Simulation summary

## GaAlScN₃ (Cm)
SevenNet-l3i5 (machine-learned potential) results
remark: without LO-TO splitting
highest zone-center phonon: 710 cm⁻¹

## BiTeCl (bismuth telluride chloride), ultrathin sheet, -1.6% uniaxial strain along a shortest lattice vector
PBE+D3 results
remark: without LO-TO splitting
highest zone-center phonon: 192 cm⁻¹

## α-quartz silicon dioxide (P3₂21)
PBEsol results
remark: without LO-TO splitting
highest zone-center phonon: 1140 cm⁻¹
observed: highest zone-centre phonon = 1157 cm⁻¹ (1.5 K, infrared reflectivity fit)

## ordered LaNiGa₁.₅Al₀.₅ (Amm2)
MACE-MPA-0 (machine-learned potential) results
remark: without LO-TO splitting
highest zone-center phonon: 275 cm⁻¹

## 1T-tin(IV) selenide (P3̄m1), +1.5% uniaxial strain along [11-20], other dimensions held
PBE+D3 results
remark: without LO-TO splitting
highest zone-center phonon: 235 cm⁻¹

## anti-CdCl2-type caesium oxide, +2.4% biaxial strain in the (0001) plane
r2SCAN+D3(BJ) results
remark: without LO-TO splitting
highest zone-center phonon: 261 cm⁻¹

## zincblende Si₀.₅Ge₀.₅, +1% biaxial strain in the (001) plane
PBE results
remark: without LO-TO splitting
highest zone-center phonon: 393 cm⁻¹
observed: Si0.5Ge0.5 (diamond-type random alloy, Fd-3m): highest zone-centre phonon = 490 cm⁻¹ (film, 300 K, Raman scattering)

## RuSb4 (P-1)
PET-OMAD-S (machine-learned potential) results
remark: without LO-TO splitting
highest zone-center phonon: 223 cm⁻¹

## NiMo (P4/mmm)
SevenNet-0 (machine-learned potential) results
remark: without LO-TO splitting
highest zone-center phonon: 219 cm⁻¹

## ordered Ta₀.₂₅Nb₀.₇₅As₀.₅P₀.₅ (Cm), -2.4% uniaxial strain along [010]
PET-OMat-S (machine-learned potential) results
remark: without LO-TO splitting
highest zone-center phonon: 393 cm⁻¹

## α-bismuth, -0.75% biaxial strain in the (0001) plane
PBEsol results
remark: without LO-TO splitting
highest zone-center phonon: 100 cm⁻¹
observed: unstrained Bi (rhombohedral (A7), R-3m): highest zone-centre phonon = 98 cm⁻¹ (Raman)

## antiperovskite PbCa₃O
PBEsol results
remark: without LO-TO splitting
highest zone-center phonon: 287 cm⁻¹

## Ti₃CaBa₂O₉ (P4/mmm)
rigid-ion Morse (force field) results
remark: without LO-TO splitting
highest zone-center phonon: 770 cm⁻¹

## AlPt₂Co (R3m)
EAM (force field) results
remark: without LO-TO splitting
highest zone-center phonon: 291 cm⁻¹

## Ni₃Co₃Fe₂ (P4̄m2)
EAM (force field) results
remark: without LO-TO splitting
highest zone-center phonon: 310 cm⁻¹

## WV (Cmmm)
LDA results
remark: without LO-TO splitting
highest zone-center phonon: 288 cm⁻¹

## InPOF₅ (C2/m)
SevenNet-0 (machine-learned potential) results
remark: without LO-TO splitting
highest zone-center phonon: 861 cm⁻¹

## Ba₂AlNbO₆ (barium aluminum niobate) (Fm3̄m)
PBE+D3(BJ) results
remark: without LO-TO splitting
highest zone-center phonon: 751 cm⁻¹

## AlZn₄Sr₅ (P4/mmm)
SevenNet-l3i5 (machine-learned potential) results
remark: without LO-TO splitting
highest zone-center phonon: 145 cm⁻¹

## CuAu-ordered In₀.₅Ga₀.₅Sb, +2.4% uniaxial strain along [100]
MACE-MPA-0 (machine-learned potential) results
remark: without LO-TO splitting
highest zone-center phonon: 191 cm⁻¹

## natrite (soda ash), +1.5% biaxial strain in the (001) plane, other dimensions held
PBE results
remark: without LO-TO splitting
highest zone-center phonon: 1389 cm⁻¹
observed: Na2CO3 (C2/m): highest zone-centre phonon = 1425 cm⁻¹ (film, 80 K, infrared absorption)

## WMoS4 (P-6m2), +3.6% uniaxial strain along [0001], other dimensions held
PBE+D3(BJ) results
remark: without LO-TO splitting
highest zone-center phonon: 464 cm⁻¹

## Cu4NH (P-43m), +2.4% biaxial strain in the (001) plane, other dimensions held
PBEsol results
remark: without LO-TO splitting
highest zone-center phonon: 1278 cm⁻¹

## B2 AlRu (Pm-3m)
PBE results
remark: without LO-TO splitting
highest zone-center phonon: 311 cm⁻¹

## ordered Mg₀.₂₅Cd₀.₂₅Zn₀.₅S (Cm)
SevenNet-0 (machine-learned potential) results
remark: without LO-TO splitting
highest zone-center phonon: 316 cm⁻¹

## BiGeSbTe4 (I-4m2)
PET-OMat-S (machine-learned potential) results
remark: without LO-TO splitting
highest zone-center phonon: 121 cm⁻¹

## ordered AlAs₀.₅Sb₀.₅ (R3m)
LDA results
remark: without LO-TO splitting
highest zone-center phonon: 365 cm⁻¹

## Mo2S3Se (P3m1), +1.5% uniaxial strain along [1-100]
GFN1-xTB (tight binding) results
remark: doubtful: it relaxed to a cell whose proportions differ from the given one's by over 8%; without LO-TO splitting
highest zone-center phonon: 395 cm⁻¹

## CsCl-type MgPd (Pm-3m)
PBEsol results
remark: without LO-TO splitting
highest zone-center phonon: 247 cm⁻¹

## rock-salt HfC (Fm-3m), -2.4% biaxial strain in the (001) plane
RPBE results
remark: without LO-TO splitting
highest zone-center phonon: 495 cm⁻¹

## ordered In₀.₅Ga₀.₅P₀.₅Sb₀.₅ (Pmm2), +2% biaxial strain in the (001) plane, other dimensions held
LDA results
remark: without LO-TO splitting
highest zone-center phonon: 294 cm⁻¹

## ScAlIn2N4 (P2/m), -1% biaxial strain in the (001) plane
PBE results
remark: without LO-TO splitting
highest zone-center phonon: 629 cm⁻¹